{"formula": "Pb2BO3Br", "sg": "P321", "xc": "PBEsol", "isotropically averaged refractive index n(λ → ∞)": 2.115, "signed birefringence (nε − nω)": -0.006}
{"formula": "HfAlSi", "sg": "P3212", "xc": "PET-OMat-S (machine-learned potential)", "volume [A^3/atom]": 17.5}
{"formula": "Ba4ZnAl", "sg": "P4/mmm", "xc": "PBEsol", "volume [A^3/atom]": 41.2}
{"formula": "ZrNiSb", "sg": "P63mc", "xc": "PET-OMat-S (machine-learned potential)", "remark": "without LO-TO splitting", "highest Γ-point phonon frequency [cm-1]": 206}
{"formula": "Sc3TiBi2P2", "sg": "P3m1", "xc": "SevenNet-l3i5 (machine-learned potential)", "lowest Γ-point phonon frequency excluding acoustic modes (imaginary reported as negative) [cm-1]": 48.12}
{"formula": "MoGeSi", "sg": "Cmmm", "xc": "PET-OMat-S (machine-learned potential)", "remark": "without LO-TO splitting", "highest Γ-point phonon frequency [cm-1]": 362}
{"formula": "LaPdGa2Al4", "sg": "P4/mmm", "xc": "PET-MAD-S 1.6 (machine-learned potential)", "enthalpy of formation [eV/atom]": -0.65}
{"formula": "KRhTe2", "sg": "P-3m1", "xc": "MACE-MPA-0 (machine-learned potential)", "volume [A^3/atom]": 29.3}
{"formula": "Mg2LaCu2", "sg": "I4/mmm", "case": "at the lattice parameters of Mg2LaPt2", "xc": "r2SCAN", "out-of-plane (c-axis) ρλ product [10⁻¹⁶ Ω m²]": 10.68}
{"formula": "TaAs2", "sg": "P-1", "xc": "optB88-vdW", "average DOS within approximately ±0.4 eV of the Fermi level [states/eV per atom]": 0.125}
{"formula": "Zn5STe4", "sg": "Imm2", "xc": "r2SCAN", "a-axis lattice constant [Å]": 4.228, "lattice parameter b [Å]": 21.16, "lattice parameter c [Å]": 5.939, "density [g/cm3]": 5.433, "⟨dNN⟩ [Å]": 2.526}
{"formula": "WZ InAs", "xc": "MACE-MPA-0 (machine-learned potential)", "volume [A^3/atom]": 29.7, "lab value": "InAs (F-43m): volume 27.79 Å³/atom (diffraction)"}
{"formula": "Sc2S3", "sg": "C2/m", "xc": "r²SCAN-L", "remark": "doubtful: it includes the strain energy of another functional's geometry", "enthalpy of formation [eV/atom]": -2.14, "lab value": "Sc2S3 (Fddd): formation enthalpy -1171.5 kJ/mol (298 K)"}
{"formula": "BaCaAg2Sn2", "sg": "C2", "xc": "rev-vdW-DF2", "remark": "doubtful: it includes the strain energy of another functional's geometry", "energy relative to the composition-weighted average of BaAgSn and CaAgSn in their Imm2 forms [meV per atom]": 15.66}
{"formula": "CdY4Zn2Al", "sg": "R-3m", "xc": "r2SCAN", "average DOS within approximately ±0.2 eV of the Fermi level [states/eV per atom]": 0.742}
{"formula": "Sb3GaSe3STe2", "sg": "Cm", "xc": "PET-OMAD-S+D3(BJ) (machine-learned potential)", "Hill shear modulus [GPa]": 15.93, "isotropic Young's modulus in the Voigt–Reuss–Hill (VRH) scheme [GPa]": 38.50, "max. Γ phonon freq. (computed cell) [cm-1]": 246.6, "Poisson's ratio (Voigt–Reuss–Hill average)": 0.209}
{"formula": "Mg3ZnCd", "sg": "Imm2", "xc": "HSE06", "average DOS within approximately ±0.2 eV of the Fermi level [states/eV per atom]": 0.266}
{"formula": "Mg3Y2La", "sg": "P4/mmm", "xc": "HSE06", "B0 [GPa]": 39}
{"formula": "V2InN", "sg": "R-3m", "xc": "MACE-MPA-0 (machine-learned potential)", "remark": "without LO-TO splitting", "highest Γ-point phonon frequency [cm-1]": 399}
{"formula": "MgScYAl", "sg": "F-43m", "xc": "MS1", "average DOS within approximately ±0.2 eV of the Fermi level [states/eV per atom]": 0.552, "average Fermi velocity [10⁵ m/s]": 3.778}
{"formula": "In2PbF4", "sg": "I4/mmm", "xc": "r²SCAN+rVV10", "B0 [GPa]": 34}
{"formula": "Ga2TeSe", "sg": "R3m", "xc": "r²SCAN+D3(BJ)", "hole conductivity effective mass (directional harmonic mean) [mₑ]": 0.272}
{"formula": "SrCaAu2", "sg": "Fm-3m", "xc": "PET-MAD-S 1.6 (machine-learned potential)", "enthalpy of formation [eV/atom]": -0.78}
{"formula": "ZnCd3SSe2Te", "sg": "Cm", "case": "uniaxial strain ∥ [010]: +1%", "xc": "PET-OMat-S (machine-learned potential)", "lowest Γ-point phonon frequency excluding acoustic modes (imaginary reported as negative) [cm-1]": 33.11}
{"formula": "WMo2STe3Se2", "sg": "Cm", "case": "+3% equibiaxial strain in (001)", "xc": "LDA", "strain energy per atom [meV per atom]": 22.00, "direction-averaged in-plane stress σip (positive for tension) [GPa]": 5.262}
{"formula": "BaY2O2", "sg": "I4/mmm", "xc": "r2SCAN", "volume [A^3/atom]": 29.1}
{"formula": "LaIrAl3", "sg": "I4mm", "xc": "LDA", "computed band-gap energy [eV]": 0.00}
{"formula": "SrNiSn2Si", "sg": "I4mm", "xc": "r2SCAN", "enthalpy of formation [eV/atom]": -0.41}
{"formula": "Ba3OS2", "sg": "P-3m1", "xc": "HSE06", "enthalpy of formation [eV/atom]": -2.32}
{"formula": "RbIn4I5", "sg": "I4/m", "case": "ε_biax = +2.25% in the (001) plane, all other strains zero", "xc": "PBEsol", "lowest Γ-point phonon frequency excluding acoustic modes (imaginary reported as negative) [cm-1]": 23.13}
{"formula": "As3S3O2", "sg": "I4/mmm", "xc": "rVV10", "remark": "without LO-TO splitting", "highest Γ-point phonon frequency [cm-1]": 515}
{"formula": "Mg3GeC2N6", "sg": "C2/m", "xc": "r2SCAN", "volume [A^3/atom]": 11.7}